Simulation summary

We ran DFT (r2SCAN) on Al3GaN4 [P-43m] (-0.75% biaxial strain in the (111) plane) and found that its calculated energy gap is 3.98 eV. In experiments on Al3GaN4 (alloy, P63mc), the band gap is 5.2 eV (film, doped, 295 K, photoluminescence). We ran hybrid DFT (HSE06) on FeV3 [Pm-3n] (-2.25% biaxial strain in the (001) plane, other dimensions held) and found that its calculated energy gap is 0.00 eV. When IrNaS2 [R-3m] is calculated with hybrid DFT (HSE06), the calculated energy gap is 1.36 eV. When half-Heusler BiCoZr (-1% uniaxial strain along [110]) is calculated with DSH+SOC, the calculated energy gap is 0.79 eV. We ran WC on Cs3K2AuSb2 [R-3m] (+2.4% biaxial strain in the (0001) plane, other dimensions held) and found that its calculated energy gap is 0.81 eV. When K2NaI2Br [Immm] is calculated with MS2, the calculated energy gap is 4.60 eV. We ran DFT (r2SCAN) on Sr2Ba4Te5S [Cm] and found that its calculated energy gap is 2.00 eV. When BSiPN4 [R3] (+4.5% biaxial strain in the (10-10) plane, other dimensions held) is calculated with PBEsol+D3, the calculated energy gap is 3.58 eV. When Zn2Pb2CdSe5 [R3m] is calculated with DFT (r2SCAN), the calculated energy gap is 1.08 eV. We ran HSE06+D3 on Ga3InTe3Se [P3m1] and found that its calculated energy gap is 1.20 eV. We ran hybrid DFT (HSE06) on InSnP [F-43m] and found that its calculated energy gap is 0.00 eV. When Ti2HfN [Cmmm] is calculated with BLYP, the calculated energy gap is 0.00 eV.